DFT results

TiSTe (P-6m2), at 1.5 GPa / HSE06+D3(BJ) / magnetic moment per atom 0.03 μB per atom
Al2 As2 Ga2 P1 Sb1 (P2, No. 3) / DFT-r2SCAN / cell volume per atom 23.7 A^3/atom
F6 Rb1 Tc1 (Fm-3m, No. 225), +1% biaxial strain in the (110) plane / BEEF-vdW / elastic strain energy 0.039 meV per atom / avg. in-plane stress (+ = tension) 0.168 GPa
Ag2 Al1 In1 S2 Se2 (P1, No. 1) / DFT-r2SCAN / E_form -0.70 eV per atom
Al1 Ga1 N1 P1 (P3m1, No. 156) / DFT-r2SCAN / a 3.501 Å / c-axis length 11.46 Å / ρ_calc 3.869 g cm⁻³ / mean nearest-neighbour (NN) spacing 2.044 Å / shortest Ga nearest-neighbour distance 2.096 Å / longest Ga–neighbour distance in the first coordination sphere 2.356 Å
Co3 Mo1 (Pm-3m, No. 221) / EAM (force field) / cell volume per atom 12.3 A^3/atom; vs experiment: Co3 Mo1 (P63/mmc): volume 11.69 Å³/atom (diffraction)
Cd2 Mg1 S1 Te2 (Cm, No. 8) / DFT-PBEsol / E_form -0.62 eV per atom
Ag6 Ca3 Ge2 Sr1 (R3m, No. 160) / DFT-r2SCAN / E_form -0.29 eV per atom
Ag2 Cu1 Mo2 (I4mm, No. 107), +1.6% uniaxial strain along [001] / vdW-DF-cx / density of states within about 0.2 eV of the Fermi energy 0.699 states/eV per atom / elastic strain energy 1.847 meV per atom / σ (uniaxial, tension positive) 2.151 GPa
Br2 Dy1 H1 (P63/mmc, No. 194) / rVV10 / ρ_calc 6.007 g cm⁻³ / mean nearest-neighbour (NN) spacing 2.588 Å / a 3.854 Å / c-axis length 13.90 Å / avg. NN distance at the Dy site (3 neighbors) 2.225 Å
Al1 V2 (Cmcm, No. 63), at 3 GPa / DFT-r2SCAN / longest V–neighbour distance in the first coordination sphere 3.143 Å / relative volume variation -1.733 %
strontium triarsenide (C2/m, No. 12) / HISS / calculated energy band gap 1.17 eV
As1 Ba1 Sn1 (P21/m, No. 11) / DFT-HSE06 (remark: doubtful) / density of states within about 0.2 eV of the Fermi energy 0.348 states/eV per atom
Hg2 Mg3 S6 Zn1 (P3m1, No. 156) / DFT-PBEsol / cell volume per atom 22.9 A^3/atom
1T-vanadium disulfide (P-3m1, No. 164), +2.25% shear strain between [11-20] and [0001] / r2SCAN+D3(BJ) / mean nearest-neighbour (NN) spacing 2.350 Å / shortest S nearest-neighbour distance 2.350 Å / longest S–neighbour distance in the first coordination sphere 2.354 Å
Al6 Co1 Si2 (P-62m, No. 189) / PBEsol+DMFT / largest lasting magnetic moment of any d shell in the paramagnetic regime 0.000 μ_B / largest equal-time local magnetic moment of any d shell 1.300 μ_B / ratio of the quasiparticle effective mass to the band mass 1.040